First-principles data

PET-OMAD predicts that Re1 Si2 W2 [P4/mbm] has a rise of pressure for each kelvin at fixed volume and 300 K by a learned potential of 2.33 MPa/K.
HSE06 gives I2 Sn1 [P42/mmc] a calculated least direct gap of 1.87 eV. Experimentally, I2 Sn1 (layered 2H-PbI2 type (1T) monolayer, P-3m1) has a band gap of 2.9 eV (monolayer, film, scanning tunnelling spectroscopy).